DFT results

* C5H13Cl3N2Zn in P2_1, #4: DD-PBE0 calculated band gap 8.69 eV
* LiSb3O4Br2 in Amm2, #38: r²SCAN+D4 calculated band gap 2.01 eV
* GeS2 in Ibam, #72: HSE06 hybrid DFT calculated band gap 3.02 eV; vs lab value: GeS2 (amorphous): optical gap 3.2 eV (298 K, approximate)
* Zr2HfS4Se2 in Cm, on the lattice of Zr2TiS4Se2: HSE06+D3(BJ) calculated band gap 1.20 eV
* tetragonal YNbO4, P = 6 GPa: HSE06 hybrid DFT calculated band gap 5.57 eV; vs lab value: YNbO4 (C2/c) at ambient pressure: band gap 4.1 eV (powder, absorption edge and luminescence excitation)
* NbTe2 in P63/mmc, +2% biaxial strain in the (0001) plane, other dimensions held: r²SCAN+D3(BJ) calculated band gap 0.00 eV; vs lab value: unstrained NbTe2 (C2/m): band gap 0 eV (a metal, no gap)
* Mg3Hg5S7Se in P3m1, #156: B3LYP calculated band gap 0.90 eV
* Hf3TaN in Pm-3m, #221: HSE06 hybrid DFT calculated band gap 0.00 eV
* BaAlBr6 in Fm-3m, #225: r2SCAN meta-GGA calculated band gap 0.00 eV
* ZrMo2SnSe8 in P2/m, #10, P = 4 GPa: HSE06 hybrid DFT calculated band gap 0.00 eV
* Ni2AuSn in Ama2, #40, P = 4 GPa: MS0 calculated band gap 0.00 eV
* Eu2H3Cl in P-3m1, #164: HSE06 hybrid DFT calculated band gap 1.26 eV
* Cd6InSb in I4/mmm, #139: HISS calculated band gap 0.00 eV
* CsRbPdC2 in P3m1, #156: r2SCAN meta-GGA calculated band gap 1.85 eV
* SeO2 in Pmc2_1, #26, P = 4 GPa: GLLB-SC calculated band gap 6.22 eV
* Pb4CdS3Se2 in R3m, #160: AM05 calculated band gap 0.56 eV
* Ge2ZrF8 in C2/m, #12, uniaxial [010] strain of +1%, laterally clamped: HSE06 hybrid DFT calculated band gap 5.60 eV
* Ti2Cu2GeSiSb2 in P-4m2, #115: DFT (PBEsol) calculated band gap 0.00 eV
* Sc3AsSeS in Imm2, #44, (001)-plane biaxial strain: -1.5%, cell clamped out of plane: HSE06 hybrid DFT calculated band gap 0.00 eV
* Ti4Ir2Si3Ge in Immm, #71: HSE06 hybrid DFT calculated band gap 0.00 eV
* ilmenite ZnSnO3, uniaxial [0001] strain of +1%, laterally clamped: r2SCAN meta-GGA calculated band gap 2.12 eV; vs lab value: unstrained ZnSnO3 (R-3): optical gap 3.7 eV (at an unstated temperature, by optical absorption)
* Sc4Sb2PTe in P4/mmm: mBEEF calculated band gap 0.00 eV
* HfTi3MoS10 in P3m1, #156: PBEsol+DMFT calculated band gap 0.00 eV
* BaLa2O4 in Cmcm, #63, uniaxial [100] strain of +1.5%, laterally clamped: HSE06 hybrid DFT calculated band gap 3.91 eV